triclinic Na2LiInBr4Cl2 (space group P1) by DFT-PBEsol → average electron effective mass 0.64 mₑ
A15 V3Ir, +3.6% biaxial strain in the (111) plane by r2SCAN+D3(BJ) → volume per atom 13.8 Å3/atom [experiment: unstrained V3Ir (Pm-3n): volume 13.70 Å³/atom (diffraction)]
rhombohedral PdNiF6 (space group R-3), +0.75% shear strain between [0001] and [11-20] by r2SCAN+rVV10 → computed band-gap energy 1.44 eV
rhombohedral TaS2 (space group R-3m), -2.4% uniaxial strain along [1-100] by r2SCAN+D3(BJ) → computed band-gap energy 0.00 eV
monoclinic Mg2Sn2P3As (space group C2) by SOGGA → volume per atom 25.2 Å3/atom
triclinic SrInF5 (space group P-1) by DFT-PBEsol → average electron effective mass 0.60 mₑ
CrSeTe (space group P3m1) by r2SCAN+rVV10 → lowest ω_opt(Γ) (< 0 if imaginary) 112.7 cm^-1
trigonal MgTlBiCl6 (space group P312), -1.2% biaxial strain in the (11-20) plane by hybrid DFT (HSE06) → computed band-gap energy 4.56 eV
ScCoIr2B2 (space group Cccm), +2% biaxial strain in the (010) plane by r2SCAN+SOC → volume per atom 12.3 Å3/atom
GeO (space group P213) by DFT (r2SCAN) → maximum zone-centre phonon frequency ω_max of the modelled cell 464.2 cm^-1
monoclinic Al2SSe2 (space group Cc), -2% biaxial strain in the (010) plane by DFT (r2SCAN) → E_strained − E_unstrained 4.772 meV atom⁻¹, avg. in-plane stress (+ = tension) -1.614 GPa
monoclinic CdZn3S3Te (space group Cm) by PET-OMAD-S (machine-learned potential) → lowest ω_opt(Γ) (< 0 if imaginary) 35.29 cm^-1
orthorhombic AgInC4P2N2 (space group Cmm2) by DFT (r2SCAN) → lowest ω_opt(Γ) (< 0 if imaginary) -30.18 cm^-1, average ε∞ 2.594, long-wavelength index of refraction (isotropic average) 1.611
tetragonal BaPbO3 (space group I4/mcm), -2% biaxial strain in the (100) plane by optPBE-vdW (remark: doubtful: the gap is so narrow that the bands may be crossed or inverted) → computed band-gap energy 0.06 eV
monoclinic VCu (space group P21/m) by hybrid DFT (HSE06) → D(E) averaged from about 0.2 eV below to about 0.2 eV above EF 0.560 states/eV per atom
tetragonal K2CaCdSb2 (space group P-4m2) by PET-OMat-S (machine-learned potential) → lowest ω_opt(Γ) (< 0 if imaginary) 67.43 cm^-1, κl,avg (300 K) 1.120 W/m-K, 300 K lattice thermal conductivity (LTC) transverse to the c axis 1.345 W/m-K, c-axis component of the lattice thermal conductivity tensor at room temperature 0.671 W/m-K, κl,avg (300 K, no isotope scattering) 1.125 W/m-K
triclinic Sr2Al2Si2P3N3 (space group P1) by vdW-DF2 → hole effective mass mh* harmonically averaged over directions 0.655 mₑ, excess enthalpy over a mechanical mixture of P21 SrAlSiN3 and P21 SrAlSiP3 106.0 meV atom⁻¹
cubic Sc2AlHg (space group Fm-3m) by DFT (LDA) → volume per atom 19.4 Å3/atom
trigonal LiHgBiF6 (space group P3) by AM05 → average ε∞ 3.408, long-wavelength index of refraction (isotropic average) 1.846, birefringence (ne − no) 0.048
monoclinic CdHgZn2S4 (space group Cm), +0.75% uniaxial strain along [010] by GW (G₀W₀@HSE06) → computed lowest direct band-gap energy E_dir 2.360 eV
triclinic As4S3O (space group P1), -1.5% biaxial strain in the (001) plane by rVV10 → volume per atom 22.3 Å3/atom
tetragonal Ta4CoSi (space group I422) by DFT (r2SCAN) (remark: without LO-TO splitting) → top zone-centre optical mode 431 cm^-1
Fe5Ir (space group C2/m) by rVV10 → computed band-gap energy 0.00 eV
SrSn2Te3 (space group P-3m1) by DFT-PBEsol → elastic stiffness coefficient c13 33.56 GPa, elastic stiffness coefficient c33 64.53 GPa, elastic stiffness coefficient c44 40.73 GPa, Hill-averaged Poisson ratio 0.254, longitudinal sound speed in the polycrystalline material 3.580 km s⁻¹, aggregate shear-wave velocity VS 2.056 km s⁻¹